Calculations on SnSSe (P63mc) with r2SCAN+D3(BJ) (remark: without LO-TO splitting) yield a maximum zone-center phonon frequency (no LO-TO splitting) of 329 1/cm.
With WC, we obtain for TaNiCuAl (F-43m) a D(E) averaged from about 0.2 eV below to about 0.2 eV above EF of 0.481 states/eV per atom and an average Fermi velocity of 4.385 10⁵ m/s.
Calculations on ReFe4 (I4/mmm) with DFT (LDA) yield a calculated E_gap of 0.00 eV.
Calculations on BiSb3S4Te2 (Cm) with r2SCAN+D3(BJ) yield a frequency of the lowest Γ-point optical mode (negative values denote imaginary frequencies) of 22.24 1/cm.
With optB88-vdW, we obtain for BeHg3Te3S (R3m) an atomic volume of 30.1 A^3/atom.
Calculations on LiAgGa2Se3Te (P1) with DFT-r2SCAN yield a frequency of the lowest Γ-point optical mode (negative values denote imaginary frequencies) of 41.98 1/cm, an ε∞ (isotropic average) of 6.812 and a polarization-averaged long-wavelength refractive index of 2.610.
Calculations on CaMgTl2Br5Cl (P1) with DFT-PBEsol yield a B0 of 20 GPa.
With DFT-PBEsol, we obtain for TaIrCo4 (F-43m) a frequency of the lowest Γ-point optical mode (negative values denote imaginary frequencies) of 104.0 1/cm.
Calculations on Fr2AgBiCl6 (Fm-3m) with DFT-PBEsol yield an ε∞ (isotropic average) of 4.552, a polarization-averaged long-wavelength refractive index of 2.133 and a signed birefringence (nε − nω) of 0.000.
Calculations on Cu4Si (I4/m) with OFR2 yield an enthalpy of formation of -0.05 eV/atom.
Calculations on beryllium sulfide (BeS) (P-3m1) (under biaxial strain of -3% in the (0001) plane) with SevenNet-0+D3(BJ) (machine-learned potential) (remark: without LO-TO splitting) yield a maximum zone-center phonon frequency (no LO-TO splitting) of 598 1/cm.
With DFT-r2SCAN, we obtain for Sc2O (P-3m1) a phonon-limited in-plane resistivity ρab at 300 K of 57.27 μΩ-cm, a c-axis ρe-ph at 300 K of 51.35 μΩ-cm, an electron-phonon coupling parameter of 0.606 and an electronic MFP λe (T = 300 K) of 2.354 nm.
Calculations on gallium niobate (GaNbO4) (C2/m) (under biaxial strain of +3% in the (010) plane) with DFT-PBEsol (remark: without LO-TO splitting) yield a maximum zone-center phonon frequency (no LO-TO splitting) of 855 1/cm.
Calculations on AlSiS3 (P-31m) (lattice parameters set to InSiS3 values) with r2SCAN+D3(BJ) (remark: without LO-TO splitting) yield a maximum zone-center phonon frequency (no LO-TO splitting) of 617 1/cm.
Calculations on CdZn2S3 (I-4m2) (under biaxial strain of +3% in the (001) plane) with DSH yield a calculated lowest direct bandgap of 3.122 eV.
With DFT-r2SCAN, we obtain for Ga2PBi (P-4m2) a calculated density of 6.152 g cm⁻³, an average distance from each atom to its closest neighbor of 2.500 Å, an a-axis lattice constant of 4.150 Å, a c-axis length of 5.946 Å and an average Bi-site bond length (4 nearest neighbors) of 2.673 Å.
Calculations on NbRu3 (P63/mmc) with DFT-HSE06 yield a D(E) averaged from about 0.2 eV below to about 0.2 eV above EF of 0.858 states/eV per atom.
Calculations on MgHg3S2Se2 (Fmm2) with B3PW91 yield a calculated E_gap of 1.28 eV.
With MACE-MPA-0 (machine-learned potential), we obtain for Ti4Cr4CN3 (I4mm) an enthalpy of formation of -1.02 eV/atom.
Calculations on CsSnSb (P3m1) with DFT (LDA) yield an atomic volume of 38.5 A^3/atom.
With PBEsol+D3(BJ), we obtain for SrZnAsF (P4/nmm) (remark: doubtful: it includes the strain energy of another functional's geometry) an enthalpy of formation of -1.93 eV/atom.
With PET-MAD-S 1.6 (machine-learned potential), we obtain for MgYAu2 (P63/mmc) an atomic volume of 21.3 A^3/atom.
With MACE-MPA-0 (machine-learned potential), we obtain for delafossite copper gallium oxide an atomic volume of 11.5 A^3/atom. Experimentally, CuGaO2 (R-3m) has a volume of 11.32 Å³/atom (diffraction).
With SevenNet-l3i5 (machine-learned potential), we obtain for AgPdAl2 (Fm-3m) (remark: without LO-TO splitting) a maximum zone-center phonon frequency (no LO-TO splitting) of 280 1/cm.
With TASK, we obtain for LiScSe2 (P-3m1) a me* of 0.74 m₀.
Calculations on ScAlN2 (P-3m1) with DFT-r2SCAN yield a single-crystal elastic constant C33 of 559.1 GPa, a single-crystal elastic constant C44 of 165.6 GPa, an isotropic Poisson ratio (VRH) of 0.208, a longitudinal sound velocity vl (polycrystalline) of 10.51 km s⁻¹, a transverse acoustic velocity vT in polycrystalline form of 6.382 km s⁻¹ and a θD from the mean sound velocity of 979.5 K.
With optB88-vdW, we obtain for ordered HgSe0.25Te0.75 (Amm2) (remark: doubtful: it includes the strain energy of another functional's geometry) an enthalpy of formation of -0.06 eV/atom.
With HSE06+D3(BJ), we obtain for LiHgBr3 (C2/m) (under biaxial strain of -1% in the (001) plane) a calculated E_gap of 3.01 eV.
With DFT-HSE06, we obtain for La2FeZnO6 (R-3) (at a pressure of 5 GPa) an atomic volume of 11.3 A^3/atom.
Calculations on Rb2KNaPt2C4 (Cm) with PET-OMAD-S (machine-learned potential) yield a Voigt–Reuss–Hill shear modulus of 17.60 GPa, an aggregate Young's modulus Y (VRH) of 46.36 GPa, a highest phonon frequency at q = 0 for the cell used in the calculation of 1791 1/cm, an isotropic Poisson ratio (VRH) of 0.317, a longitudinal sound velocity vl (polycrystalline) of 3.728 km s⁻¹ and a transverse acoustic velocity vT in polycrystalline form of 1.930 km s⁻¹.
Calculations on CsRbK2Cl4 (P2/m) with PET-OMat-S+D3(BJ) (machine-learned potential) yield an enthalpy of formation of -2.21 eV/atom.
With DFT-PBEsol, we obtain for GaAl5N6 (P3m1) an atomic volume of 10.6 A^3/atom.